First-principles data

Task: estimate the r²SCAN result for Co2Fe2SmB in Cmm2 (face: (1 0 1)).
Answer: mean surface energy of the equilibrium shape 2.14 J/m², flatness of the equilibrium shape 1.01, elongation of the equilibrium shape 1.054, sphericity of the equilibrium shape 0.97 and formation energy of a 5 nm particle 0.028 eV per atom

Task: estimate the r²SCAN result for tetragonal MnNi$_4$ in I4/m.
Answer: largest atomic moment 3.56 μB, magnetisation 1.36 T, size of the spin polarisation at Fermi level 58 % and lead of parallel spins over the best other order 57 meV per magnetic atom
As measured, Ni0.8Mn0.2 (alloy) has an ordered moment of 0.98 μB (for Mn, 96 K, in 20 kOe field, neutron diffuse scattering) and a saturation moment per atom of 0.43 μB (96 K, at elevated temperature, not extrapolated to 0 K, magnetization).

Task: estimate the rev-vdW-DF2 result for SbSe2 in C2/m.
Answer: magnetic moment 0.00 μB/atom

Q: What does vdW-DF-cx give for trigonal Ca$_{18}$Ga$_{17}$BSe$_{18}$S$_{27}$ in P3m1?
A: The volume is 23.7 Å³/atom.

Task: estimate the HSE result for cubic Ba$_2$ZrSnO$_6$ in Fm$\bar{3}$m.
Answer: calculated least direct gap 5.99 eV, calculated band gap with spin-orbit coupling 5.94 eV, density 6.72 g/cm³ and energy above competing phases -10 meV/atom
In experiments on BaZr0.5Sn0.5O3 (alloy, Pm-3m), the band gap is 4.2 eV (UV-vis diffuse reflectance at room temperature).

Q: What does derived from HSE06, and from the study of self-trapping (r2SCAN, with the carrier's self-interaction removed), with any spin-orbit correction give for orthorhombic RbMoO$_2$(AsO$_4$) in Fddd?
A: The calculated band gap, with any spin-orbit shift, less the depth of the self-trapped electron's level is 2.97 eV.

Task: estimate the r²SCAN result for Ca2Fe2Ge2N in C2/m.
Answer: bulk modulus 79 GPa

Task: estimate the the study of doping limits (r2SCAN+rVV10, against HSE06's band edges) result for monoclinic Cd$_2$Si$_2$As$_3$P in C2.
Answer: n-type doping limit below the conduction-band bottom 0.19 eV and p-type doping limit above the valence-band top -0.26 eV